First-principles data

| formula | symmetry | system | method | remark | result | observed |
|---|---|---|---|---|---|---|
| Co7Ti4Ge3Si3 | R3m, rhombohedral | (0001) in-plane biaxial strain of -2% | PBEsol | - | E_strained − E_unstrained 13.92 meV atom⁻¹; average in-plane normal stress (+ tensile, − compressive) -9.272 GPa | - |
| Pt5InSi | P4/mmm | - | PET-OMat-S (machine-learned potential) | - | minimum optical phonon frequency ω_min at the Γ point (imaginary modes negative) 57.70 cm-1 | - |
| PtZnF6 | R-3, rhombohedral | ε_[11-20] = -0.5%, uniaxial | WC | doubtful | electron effective mass 3.37 m_0 | - |
| In2SeS | Pm | -3% uniaxial strain along [100] | PBEsol+D3(BJ) | - | computed minimum vertical band gap 0.572 eV | - |
| Al2PAs | R3m | - | PET-OMat-S+D3(BJ) (machine-learned potential) | - | arithmetic mean of the Voigt and Reuss shear moduli 42.48 GPa; VRH Young's modulus 108.5 GPa; elastic stiffness coefficient c11 146.6 GPa; elastic stiffness coefficient c12 53.76 GPa; elastic stiffness coefficient c13 43.88 GPa; elastic stiffness coefficient c33 155.6 GPa | - |
| TiVCN | P4/mmm, tetragonal | ε_[001] = +1%, uniaxial | LDA | - | computed bandgap 0.00 eV | - |
| Au3Cu5Sn8 | P-3m1 | - | PBEsol | - | density of states within about 0.4 eV of the Fermi energy 0.350 states/eV per atom | - |
| chalcopyrite CGSe | I-42d, tetragonal | - | PBE | - | atomic volume 22.8 Å^3/atom | volume = 21.76 Å³/atom (293 K, diffraction) |
| In3Ga3Al2As8 | P3m1 | - | PET-OMat-S (machine-learned potential) | - | elastic stiffness coefficient c44 26.71 GPa | - |
| SnGe2Si7 | R3m | +2.25% biaxial strain in the (0001) plane, other dimensions held | PBE | - | mean nearest-neighbour (NN) spacing 2.418 angstrom; minimum first-shell coordination distance d_min of Ge 2.447 angstrom; distance from germanium to the furthest atom in its first coordination sphere 2.695 angstrom | - |
| GeSn3Si2N8 | C2 | +0.75% biaxial strain in the (001) plane | SevenNet-l3i5 (machine-learned potential) | - | atomic volume 13.0 Å^3/atom | - |
| Sn3S2Se4 | P-3m1, trigonal | P-3m1 ordering, 33% unlike pairs | LDA | doubtful: it includes the strain energy of another functional's geometry | ΔE vs. P3m1 order 0.376 meV atom⁻¹ | - |